Computed values

When Ni5(PO4)4 in P-1 is calculated with DFT (r2SCAN), the volume per atom is 11 A^3/atom.

Experiment gives Bi2O3 (P21/c) a volume of 16.47 Å³/atom (diffraction). We ran r2SCAN+rVV10 on alpha-Bi2O3 in P21/c and found that its volume per atom is 16 A^3/atom.

When DyMg₂In₃ in Cmmm, #65 is calculated with DFT (r2SCAN), the volume per atom is 23 A^3/atom.

When Sr₂CuFeO₆ in Fm3̄m, #225 is calculated with DFT (r2SCAN), the volume per atom is 11 A^3/atom.

When CaGe3 in I4/mmm is calculated with DFT (r2SCAN), the volume per atom is 21 A^3/atom.

We ran r2SCAN+rVV10 on In2Te5O13 in P-1 and found that its volume per atom is 14 A^3/atom.

We ran DFT (r2SCAN) on Au2RhIn in P4/mmm and found that its volume per atom is 17 A^3/atom.

We ran DFT (r2SCAN) on Sr4Pd3Ge in Amm2 and found that its volume per atom is 28 A^3/atom.

When Zn3Ni36RhO40 in P-1 is calculated with hybrid DFT (HSE06), the volume per atom is 9 A^3/atom.

When Cr₄OsGaC₂ in P6̄m2, #187 is calculated with DFT (r2SCAN), the volume per atom is 11 A^3/atom.

When Nd₃CuGe₃ in C2/m, #12 is calculated with DFT (r2SCAN), the volume per atom is 23 A^3/atom.

We ran DFT (r2SCAN) on Ca4Zr4Ge7O24(CO4) in P1 and found that its volume per atom is 13 A^3/atom.

We ran hybrid DFT (HSE06) on Cu2ZnSnTe2Se2 in C2 and found that its volume per atom is 26 A^3/atom.

We ran DFT (r2SCAN) on TbCu₄Au in F4̄3m, #216 and found that its volume per atom is 15 A^3/atom.

When Ti8CN7 in Fm-3m (no spin) is calculated with DFT (r2SCAN), the volume per atom is 10 A^3/atom.

We ran DFT (r2SCAN) on CaFe2O4-type CaCo₂O₄ and found that its volume per atom is 9 A^3/atom.